CuNH₃Cl in I2₁3 was studied in r2SCAN+rVV10, where its principal component of the electric field gradient at the chlorine site equals 8.88 ×10²¹ V/m², its ηQ(Cl) equals 0.00, its modulus of the chlorine nuclear quadrupole coupling e²Qq/h equals 17.5 MHz and its highest ν_NQR(Cl) equals 8.77 MHz.

Within r2SCAN, Ga₂CuNiSr₂ in Ibam is found to have a hyperbolic bandwidth of 0.00 eV and a ⟨ε2^inter⟩ (800–2500 nm) of 24.

LuSrGe₄N₇ in P6₃mc was studied in r2SCAN, where its enthalpy of formation equals -0.71 eV/atom.

Within r2SCAN+U, BaFe₂IrO₈ in C2/m is found to have an enthalpy of formation of -1.43 eV/atom.

Within r2SCAN+rVV10, Sr4Pt in Cmce is found to have a bulk modulus B0 of 17 GPa.

Fe₆Nb₂B in I4/mmm was studied in r2SCAN, where its principal component of the electric field gradient at the boron site equals 0.17 ×10²¹ V/m², its ηQ(B) equals 0.00, its modulus of the boron nuclear quadrupole coupling e²Qq/h equals 0.165 MHz and its highest ν_NQR(B) equals 0.083 MHz.

BaCa2Ge2 in P21/m was studied in r2SCAN, where its Re εr at 633 nm wavelength equals 14 and its imaginary part of the dielectric function at 633 nm equals 14.

Within r2SCAN, TaLa₆O₁₂ in R3̄ is found to have a magnetic polarization J of 0.038 T and a spin polarization P at the Fermi energy of -99 %.

Within r2SCAN, GaY₇S₅ in Cmcm is found to have an yttrium 4d occupation number per atom of 2.1, a gallium 4s occupation number per atom of 1.2, a barycentre of the filled part of the Ga 4s band referenced to the Fermi energy of -6.18 eV, a gallium 4p occupation number per atom of 2.6, a barycentre of the filled part of the Ga 4p band referenced to the Fermi energy of -1.64 eV and a sulfur 3p occupation number per atom of 4.6.

MnWNbTa in P4mm was studied in r2SCAN, where its dNN(Nb–Mn) equals 2.69 Å, its dNN(Ta–Mn) equals 2.69 Å and its dNN(Nb–W) equals 2.76 Å.

C₁₃H₁₀FNO in P1̄ was studied in r2SCAN+rVV10, where its avg. Bader charge (C) equals 0.16 e, its avg. Bader charge (H) equals 0.12 e, its avg. Bader charge (O) equals -1.24 e, its avg. Bader charge (N) equals -1.32 e and its avg. Bader charge (F) equals -0.70 e.

PtRhSrGe₂ in I4̄m2 was studied in r2SCAN, where its volume-normalized absorption cross section of a small nanosphere in water (400–700 nm) equals 19 μm²/μm³ and its volume-normalized absorption cross section of a small nanosphere in water (700–1350 nm) equals 7.3 μm²/μm³.

GaIrYCa in Amm2 was studied in r2SCAN, where its average volume of calcium atoms by Bader partitioning equals 14.5 Å^3, its average volume of yttrium atoms by Bader partitioning equals 17.4 Å^3, its average volume of iridium atoms by Bader partitioning equals 34.2 Å^3 and its average volume of gallium atoms by Bader partitioning equals 26.6 Å^3.

AuIr₂RuLa₆ in R3 was studied in r2SCAN, where its volume-normalized absorption cross section of a small nanosphere in water (400–700 nm) equals 15 μm²/μm³ and its volume-normalized absorption cross section of a small nanosphere in water (700–1350 nm) equals 6.1 μm²/μm³.

Within r2SCAN+rVV10, C6H18Cl2MnN18O4 in P3 is found to have a valence band edge splitting ΔEv between spin channels of 1.28 eV and an opposite-spin conduction band edge above the CBM of 0.40 eV.

Mn2TiSnO6 in R3 was studied in r2SCAN+U, where its calculated energy gap equals 2.18 eV.

Within r2SCAN, YbO₃H₃ in R3̄ is found to have a valence band effective density of states Nv at 300 K of 3.4e+20 cm^-3, an energy offset ΔE to the next same-spin valence band of 0.00 eV and an energy distance to the opposite-spin VBM of 0.61 eV.

NpLiRbBr₅ in C2/c was studied in r2SCAN+rVV10, where its distance to the convex hull equals 71 meV per atom, its crystal binding energy relative to isolated atoms equals 3.71 eV/atom, its volumetric mass density equals 4.29 g/cm3 and its formation enthalpy with spin-orbit coupling equals -1.829 eV/atom.

SnZr₅ in Cmmm was studied in r2SCAN, where its calculated energy gap equals 0.00 eV.

BiLa₃O₆ in R3̄ was studied in r2SCAN, where its electron effective mass in the ab plane equals 6.2 m_e and its electron effective mass along [001] equals 1.7 m_e.

As measured, Co4YSi (alloy, P6/mmm) has a saturation moment per atom of 0.4491 μB (5 K, SQUID saturation magnetisation). Co₄YSi in P6̄m2 was studied in r2SCAN, where its magnetic polarization J equals 0.78 T and its spin polarization P at the Fermi energy equals -34 %.

Within r2SCAN, RuAuZn2 in P4/mmm is found to have a CIELAB lightness L* of 79, a CIE a* of 3, a CIE 1976 b* coordinate of 2 and a chroma (C*ab) of 4.

Within r2SCAN, Sc3Au4Ga4 in Immm is found to have an average volume of scandium atoms by Bader partitioning of 11.5 Å^3, an average volume of gold atoms by Bader partitioning of 23.7 Å^3 and an average volume of gallium atoms by Bader partitioning of 17.5 Å^3.

Within r2SCAN, Sn₃Ni₁₂As in P4/mmm is found to have a product of resistivity and electron mean free path along the least favourable axis of 55.3 ×10⁻¹⁶ Ω m².